First-principles data

Within PBE, TaVO5 [I4mm] (keeping the TaNbO5 lattice) (remark: doubtful: the gap is so narrow that the bands may be crossed or inverted) is found to have a calculated direct gap Eg,dir of 0.075 eV.

Within PBE+D3(BJ), Hg6PAs [P-6m2] (at a pressure of 2 GPa) is found to have a volume change of -3.506 %.

VWN2 [Imm2] (-3% uniaxial strain parallel to [100]) was studied in PBE, where its average DOS within approximately ±0.2 eV of the Fermi level equals 0.505 states/eV per atom, its ⟨vF⟩ equals 4.134 10⁵ m/s, its strain energy equals 17.41 meV/atom and its uniaxial tensile stress (negative in compression) equals -19.91 GPa.

Within PBEsol, W2Rh3Co3 [Amm2] (+1% uniaxial strain parallel to [001]) is found to have a net spin moment of 0.19 Bohr magnetons per atom.

dhcp Al (under biaxial strain of +3% in the (0001) plane, other dimensions fixed) was studied in PBEsol, where its frequency of the lowest Γ-point optical mode (negative values denote imaginary frequencies) equals 78.63 cm-1.

As measured, P2Se5 (P21/c) has a volume of 26.97 Å³/atom (295 K, diffraction). P2Se5 [Fdd2] was studied in PBE+D3(BJ), where its cell volume per atom equals 27.2 Å^3/atom.

Within PBEsol, PdNiIn3 [P3m1] (+0.75% uniaxial strain parallel to [0001]) is found to have an average DOS within approximately ±0.2 eV of the Fermi level of 0.304 states/eV per atom and a uniaxial tensile stress (negative in compression) of 1.299 GPa.

MoWCr2N2 [P4mm] was studied in PBE, where its enthalpy of formation equals -0.21 eV per atom.

InGa2Al3Sb6 [Cm] was studied in PBEsol, where its CBM effective mass equals 0.04 m_e.

Within r²SCAN, GaAlAs2 [Pmn21] is found to have a calculated direct gap Eg,dir of 1.716 eV.

Within LDA, HfWZn6 [P4/mmm] is found to have an average DOS within approximately ±0.2 eV of the Fermi level of 0.285 states/eV per atom.

Within LDA, a two-dimensional (2D) nanosheet of MoReSe4 is found to have an average DOS within approximately ±0.2 eV of the Fermi level of 0.482 states/eV per atom.